InNi2La2 in P4/mbm, (100) surface plane, 11.3 Å thick layer by PBE → calculated band gap 0.00 eV; vs experiment: bulk InNi2La2 (tetragonal Mo2FeB2 type, P4/mbm): band gap 0 eV (metallic, no gap)